Compound & Space group & Case & Method & Remark & Result & experiment \\
\hline
antimonselite (antimony triselenide) & - & +3% biaxial strain in the (100) plane & PBE+D3(BJ) & - & electron effective mass 0.26 m₀ & unstrained Sb2Se3 (Pnma): electron mass 2.2 m_e \\
Pd4Al3Ga & R3 & - & SCAN & - & theoretical bandgap energy 0.00 eV & - \\
VN & P63mc & on the lattice of AlN & r²SCAN & without LO-TO splitting & highest phonon wavenumber at q = 0 (without LO–TO splitting) 668 cm⁻¹ & - \\
Al4PAs2Sb & P3m1 & - & r²SCAN & - & atomic volume 23.8 Å³/atom & - \\
cubic perovskite CaSnO3 & Pm-3m & - & PBE0 & - & theoretical min. direct gap 5.232 eV & - \\
FeB-type MnB & Pnma & +4.5% biaxial strain in the (001) plane & SevenNet-0 (machine-learned potential) & - & atomic volume 8.7 Å³/atom & unstrained MnB (Pnma): volume 8.59 Å³/atom (300 K, diffraction) \\
In$_{4}$Ga$_{4}$P$_{5}$As$_{3}$ & Cm & +1.6% uniaxial strain along [010] & PBE & - & ΔE vs. the undeformed cell 1.740 meV atom⁻¹; uniaxial stress σ (positive in tension) 1.443 GPa & - \\
LiBS$_{2}$ (lithium metathioborate) & R3m & - & PBE & - & directionally averaged hole effective mass (harmonic mean) 0.794 m₀ & - \\